Computed values

[r²SCAN] Zr3AlSi5 in Cmcm: volume per atom = 17.0 Å³ per atom
[r2SCAN+rVV10] TlPrTe2 in R-3m: volume per atom = 36.5 Å³ per atom
[r2SCAN+U] rhombohedral LaCuO3: volume per atom = 11.5 Å³ per atom [experiment: volume = 11.54 Å³/atom (diffraction)]
[r2SCANh] CsBa31Ti7PN32 in P1: volume per atom = 21.1 Å³ per atom
[r²SCAN] Ni-Ir-Pt-Au compound NiIr3Pt3Au3 in R-3m: volume per atom = 15.2 Å³ per atom
[r²SCAN] LaInN2 in R-3m: volume per atom = 15.4 Å³ per atom
[r2SCAN+rVV10] Zn2TeSe in I-42d: volume per atom = 25.1 Å³ per atom
[r²SCAN] UZrC2 in R-3m: volume per atom = 14.4 Å³ per atom
[r²SCAN] sodium copper tin telluride (NaCuSnTe2) in Pnma: volume per atom = 28.2 Å³ per atom
[r²SCAN] lithium barium aluminum oxide (LiBa2AlO4) in P2_1: volume per atom = 15.3 Å³ per atom
[r²SCAN] copper gold oxide (Cu6AuO8) in Immm: volume per atom = 11.5 Å³ per atom
[r²SCAN] Cr2SiB2 in P-4m2: volume per atom = 9.6 Å³ per atom
[r²SCAN] indium gallium oxide (In8Ga6O21) in P6_3/m: volume per atom = 11.8 Å³ per atom
[r2SCAN+rVV10] NaC7Bi3 in P6/m: volume per atom = 17.2 Å³ per atom
[r²SCAN] Co2VSi in Fm-3m: volume per atom = 11.2 Å³ per atom
[r2SCANh] thulium copper iodide (TmCu3I6) in P-31m: volume per atom = 34.0 Å³ per atom
[HSE06+D3] SnP2S6 in R3: volume per atom = 21.5 Å³ per atom
[r²SCAN] K-Cu-Au compound KCuAu6 in C2/m: volume per atom = 19.9 Å³ per atom
[r2SCAN+rVV10] KBa3InAs2Te2 in P2/m: volume per atom = 37.2 Å³ per atom
[r²SCAN] Rb6BaBi4Hf4O18 in P2/m: volume per atom = 18.6 Å³ per atom
[rev-vdW-DF2] ordered W0.5Mo0.5S2 in Pnma: volume per atom = 18.0 Å³ per atom
[r2SCAN+U] MnFe2VSb(PO4)6 in R3: volume per atom = 12.5 Å³ per atom
[r²SCAN] CsNb30C15O6 in C2/m: volume per atom = 14.6 Å³ per atom
[r²SCAN] K-Ni-Zn-Ga compound KNiZnGa4 in P4/mmm: volume per atom = 19.9 Å³ per atom